First-principles data

crystal; space group; case; functional; remark; net magnetic moment [μB per atom]; experiment
cubic Ni7Ru; No. 225; -; r²SCAN; doubtful; 0.89; -
MnNiP2S6; C2; -1.2% biaxial strain in the (001) plane; LDA; -; 0.30; -
GeMnO3; R-3; on the lattice of GeTiO3; r²SCAN; -; 0.60; -
tetragonal Fe2MnNi8Pd; No. 99; -; LDA; -; 1.17; -
monoclinic CoIrMn3Mo3; No. 6; in the unit cell of Mo3Mn3IrPt; PBE; doubtful; 0.64; -
monoclinic Fe3Mg2O8V; No. 12; -; PBE+U; -; 0.21; -
C2CoN2S2; -; two-dimensional crystal; rSCAN; -; 0.14; -
trigonal CrN2Ti; No. 156; uniaxial strain ε = +1.5% along [0001]; r2SCAN+rVV10; -; 0.70; -
tetragonal Cu2Ni2Rh; No. 139; in the unit cell of CoNi2Cu2; vdW-DF-C09; -; 0.23; -
CuF2; -; sheet, +2.4% biaxial strain in its plane; PBEsol; -; 0.00; -
trigonal Ba3O9Ta2V; No. 164; -; r²SCAN; -; 0.20; -
tetragonal Ca2FeMoSi2; No. 115; under an applied pressure of 3 GPa; PBEsol; -; 0.38; -
tetragonal MnRbTe2; No. 119; ε_biax = +3% in the (100) plane; PBE; -; 1.00; -
Mn3IrN; P-4m2; -2.4% uniaxial strain along [100], other dimensions held; PBE; -; 0.00; -
tetragonal CGeSnV; No. 115; in the unit cell of GeSiCSn; PBE; -; 0.09; -
cubic strontium chromium rhenium oxide (Sr2CrReO6); No. 225; ε_biax = -3.6% in the (111) plane; PBEsol; doubtful; 0.10; Sr2CrReO6 (Fm-3m): saturation moment per atom = 0.129 μB (film, magnetometry)
rhombohedral FeMnSSe; No. 160; ε_biax = +2.4% in the (10-10) plane; PBEsol; -; 1.25; -
hexagonal S2Te2VW; No. 187; in the unit cell of WMoS2Te2; rev-vdW-DF2; -; 0.16; -
MnVO3; R-3; on the lattice of MnNiO3; HSE06; -; 0.80; -
C15 ZrFe2; Fd-3m; -0.75% uniaxial strain along [110]; PBEsol; -; 0.98; ZrFe2 (Fd-3m): net moment = 1.15 μB/atom (at 4.2 K, from the saturation magnetisation, on a single crystal)
cubic CoTi; No. 221; in the unit cell of CoAl; WC; doubtful; 0.00; -
orthorhombic F7MnRbTi; No. 63; -; PBE+U; -; 0.50; -
spinel nickel germanate; -; ε_biax = -0.8% in the (001) plane; PBEsol; -; 0.57; -
monoclinic Cu3FeO6V2; No. 12; -; PBE+U; -; 0.00; -
cubic FeO6Sr2Ti; No. 225; uniaxial strain ε = +3% along [110]; r²SCAN; doubtful; 0.40; -
monoclinic B2Co2FeNi; No. 8; shear strain of +1.2% between the [010] and [100] directions; PBEsol; -; 0.61; -
orthorhombic Fe3RuW2; No. 40; ε_biax = -0.5% in the (010) plane; PBEsol; -; 0.37; -
trigonal MnPdTe2; No. 164; uniaxial strain ε = -0.5% along [0001]; PBE; -; 0.87; -
rhombohedral B3C3Ce; No. 160; ε_biax = +3% in the (0001) plane; PBEsol; -; 0.04; -
trigonal NiO3Zn2; No. 164; ε_biax = -1% in the (0001) plane; r2SCAN+rVV10; -; 0.00; -
Hf2TiMoSi2; P21/m; +2.4% biaxial strain in the (010) plane; WC; -; 0.00; -
monoclinic Mo2S7SeV2; No. 6; -; LDA; -; 0.00; -